First-principles data

Within PET-OMat-S (machine-learned potential), the NiAs-type nickel antimonide (112̄0) surface (5.9 Å film) is found to have a specific surface energy of 0.96 J m-2. ordered WSe₁.₅Te₀.₅ in C2/m, #12 was studied in HSE06@PBE, where its calculated band gap equals 1.28 eV. Within r2SCAN+D3(BJ), an atomically thin sheet of InTeI in P2₁/c, #14 (2 layers) is found to have a calculated band gap of 1.55 eV. Experiment gives SnO (P4/nmm) a volume of 17.48 Å³/atom (diffraction). Within r2SCAN+rVV10, SnO (stannous oxide) in Pmn2₁, #31 is found to have a mean atomic volume of 19.0 Å^3/atom. Within LDA, ordered Sn₀.₂₅Ge₀.₇₅ in P3m1, #156 (remark: doubtful: the average over energy may be far from the value at the Fermi level itself, and can even change the other way) is found to have a N(E) within ~0.4 eV of EF of 0.102 states/eV per atom. In the lab, VO2 (P42/mnm) shows a = 4.549 Å (tetragonal) and a density of 4.65 g/cm³ (C4 (rutile type)). Within PBE, rutile vanadium dioxide in P4₂/mnm, #136 is found to have a lattice parameter along the a axis of 4.583 Å, a length of lattice vector c of 2.838 Å, a ρ of 4.620 g/cc, an average nearest-neighbor distance of 1.922 Å and a separation of the closest pair of atoms of 1.922 Å. Within BLYP, the TiFeSb (110) surface in F4̄3m, #216 (10.4 Å film) is found to have a N(E) within ~0.2 eV of EF of 0.972 states/eV per atom, a spin polarisation near the Fermi level of -17.24 % and a maximum local spin moment of 1.864 Bohr magnetons. Within PBE, antimony substituting for sulfur (site 1 of 5) in Zn₆S₅Se in Cm, #8 (1 in 10) is found to have an energy of substitution of 2.96 eV. Within LDA, the neutral hydrogen interstitial in 4H-tin(IV) selenide (under -3% of biaxial strain in the (0001) plane, 24-atom cell, Se-rich) is found to have an E_form of 0.26 eV. Within PBEsol, V substituting for Cr in a sheet of GeCrTe3 (1 in 6) is found to have a vacuum work function of 5.02 eV. An atomically thin sheet of MgH₄ZnO₄ in P2/m, #10 (1 layer) was studied in HSE06@PBE, where its electron affinity (EA) equals 1.15 eV. Cd₃SnS₄ in Cmmm, #65 was studied in revPBE (remark: doubtful: the average over energy may be far from the value at the Fermi level itself, and can even change the other way), where its N(E) within ~0.4 eV of EF equals 0.106 states/eV per atom.